DFT (r2SCAN) gives NaIO3 (R3c, #161) a V/N of 15.6 Å3/atom. Measurements on NaIO3 (Pna21) find a volume of 14.94 Å³/atom (diffraction).

DFT (r2SCAN) gives Sr2Co2N3 (P-4m2, #115) a V/N of 15.3 Å3/atom.

DFT (r2SCAN) predicts that a (11-20)-oriented AlSi3C3N surface (P3m1, #156) has a surface energy per unit area of 2.88 J m-2.

DFT (r2SCAN) gives the (310) surface of Zr2TiO6 (C2/c) a surface energy per unit area of 0.88 J m-2.

DFT (r2SCAN) predicts that NbV2Mn4Ga (I4/mmm, #139) has a magnetic moment of 0.52 μB per atom.

DFT (r2SCAN) gives GdZrO4 (P-1) a calculated minimum direct energy gap of 3.55 eV.

r2SCAN+rVV10 gives La2MgSnTe6 (Pm) a heat of formation of -1.23 eV/atom.

DFT (r2SCAN) gives Mg4Fe4Co2AlGe6 (Cmm2, #35) a magnetic moment of 0.00 μB per atom.

DFT (PBEsol) predicts that Sr4CoPd3As4 (P6_3/mmc, #194) has a heat of formation of -0.89 eV/atom.

DFT (r2SCAN) gives ThZr5Ni2 (Amm2, #38) a bulk modulus B of 98 GPa.

r2SCAN+rVV10 predicts that Fe2SBr2 (P2_1/m, #11) has a magnetic moment of 0.00 μB per atom.

DFT (r2SCAN) predicts that Mn2ZnGa (P4/mmm, #123) has a V/N of 14.2 Å3/atom.